{"formula": "CoNiSi₂", "sg": "Pmn2₁", "case": "-1.5% biaxial strain in the (100) plane", "xc": "DFT (PBE)", "V/N [Å3/atom]": 11.9}
{"formula": "GeSi₁₄C", "sg": "P3m1", "case": "-0.8% uniaxial strain along [11-20]", "xc": "DFT (PBEsol)", "V/N [Å3/atom]": 18.9}
{"formula": "Ti₆PtPd", "sg": "P4/mmm", "xc": "DFT (PBE)", "V/N [Å3/atom]": 16.3}
{"formula": "ordered Hf₀.₂₅Zr₀.₅Ti₀.₂₅N", "sg": "P4mm", "xc": "DFT (PBE)", "V/N [Å3/atom]": 11.5}
{"formula": "Hf₄AgZnAl₆", "sg": "C2/m", "xc": "rev-vdW-DF2", "V/N [Å3/atom]": 17.2}
{"formula": "NiTa₂O₆", "sg": "P-1", "xc": "PET-OMat-S (machine-learned potential)", "V/N [Å3/atom]": 12.9, "experiment": "NiTa2O6 (P42/mnm): volume 11.33 Å³/atom (diffraction)"}
{"formula": "Ga₃P₂As", "sg": "Imm2", "xc": "PET-OMat-S (machine-learned potential)", "V/N [Å3/atom]": 21.8}
{"formula": "V2IrNiSi2", "sg": "R3m", "xc": "DFT (PBEsol)", "V/N [Å3/atom]": 14.4}
{"formula": "nevskite (BiSe)", "xc": "vdW-DF-C09", "V/N [Å3/atom]": 29.7, "experiment": "BiSe (Fm-3m): volume 26.87 Å³/atom (diffraction)"}
{"formula": "Co", "sg": "Fm-3m", "xc": "DFT (r2SCAN)", "V/N [Å3/atom]": 10.8, "experiment": "volume 11.13 Å³/atom (291 K, diffraction)"}
{"formula": "Cd2ZnS2Se", "sg": "Imm2", "case": "+2% uniaxial strain along [100]", "xc": "Stillinger-Weber (force field)", "V/N [Å3/atom]": 24.4}
{"formula": "Hf₃CN₂", "sg": "P6₃22", "case": "+1.6% biaxial strain in the (0001) plane", "xc": "PET-MAD-S 1.6 (machine-learned potential)", "V/N [Å3/atom]": 12.2}
{"formula": "omega-phase Ti", "case": "-1.6% biaxial strain in the (11-20) plane", "xc": "EAM (force field)", "V/N [Å3/atom]": 17.1, "experiment": "unstrained Ti (P63/mmc): volume 17.66 Å³/atom (diffraction)"}
{"formula": "ScLiF₄", "sg": "R-3m", "xc": "DFT (PBE)", "V/N [Å3/atom]": 11.5}
{"formula": "InGa4Sb3As2", "sg": "R3m", "xc": "DFT (LDA)", "V/N [Å3/atom]": 27.0}
{"formula": "K₂ZrMoO₆", "sg": "P4/mmm", "case": "at 4 GPa", "xc": "DFT (PBE)", "V/N [Å3/atom]": 13.3}